* orthorhombic CrVO4: r2SCAN+U (remark: without LO-TO splitting) highest Γ-point phonon frequency 943 cm⁻¹ [expt.: highest zone-centre phonon 930 cm⁻¹ (powder, Raman spectroscopy)]